DFT results

When arsenic incorporated on the sulfur sublattice in MgCd₂SSe₂ [Imm2] (at a (001) biaxial strain of -1.2% (ordered structure's axes), site fraction 1/5) is calculated with hybrid DFT (HSE06) (remark: doubtful), the net spin moment of the cell is 1 μB.
When a neutral vacant strontium site in SrCuP [P6₃/mmc] (24 atoms per supercell) is calculated with DFT-PBEsol, the density of states within about 0.4 eV of the Fermi level is 0.214 states/eV per atom.
When neutral selenium on the molybdenum site (next to 6 Se) in Mo₂SSe₃ [P3m1] (24 atoms per supercell) is calculated with hybrid DFT (HSE06), the theoretical widest gap near the Fermi level is 0.487 eV and the theoretical gap between filled and empty levels is 0.286 eV.
We ran PBEsol+D3(BJ) on the wurtzite indium monoantimonide(101̄0) surface (t_film = 4.0 Å) and found that its ionization potential is 4.83 eV. When InSb (F-43m) is measured, the ionisation energy is 4.9 eV.
We ran DFT-PBEsol on Al3InGaAs5 [Pm] and found that its volume is 23.8 Å³/atom.
We ran SevenNet-l3i5+D3(BJ) (machine-learned potential) on AlInO₃ [R3c] and found that its transverse speed of sound in a polycrystal is 3.993 km/s and its elastic Debye temperature is 606.9 K.
When karrooite (magnesium dititanate) is calculated with SevenNet-l3i5 (machine-learned potential), the volume is 11.7 Å³/atom. Experiment gives it a volume of 11.37 Å³/atom (diffraction).
We ran optB88-vdW on a neutral S vacancy in PtS2 [P-3m1] (27-atom cell, S-rich) (remark: doubtful: it includes the strain energy of another functional's geometry) and found that its formation energy is 2.00 eV.
When the LiBeAs(100) surface [P4/nmm] (t_film = 14.9 Å) is calculated with DFT-PBEsol, the electron affinity is 2.99 eV.
When the Al₄P₂AsSb(010) surface [Cm] (t_film = 8.1 Å) is calculated with hybrid DFT (HSE06), the ionization potential is 5.80 eV.
When beta-molybdenum monoboride [Cmcm] is calculated with DFT (r2SCAN), the theoretical band gap is 0.00 eV. In experiments on it, the band gap is 0 eV (β, metallic, no gap).
When nitrogen incorporated on the oxygen sublattice (3-fold site) in HfZr₂TiO₈ [P4̄2m] (with 6.25% nitrogen) is calculated with DFT-PBE, the lattice constant a is 5.121 Å, the lattice constant c is 5.105 Å, the mean distance from the doped site to its 3 nearest neighbours is 2.141 Å and the change in volume per atom is 1.101 %.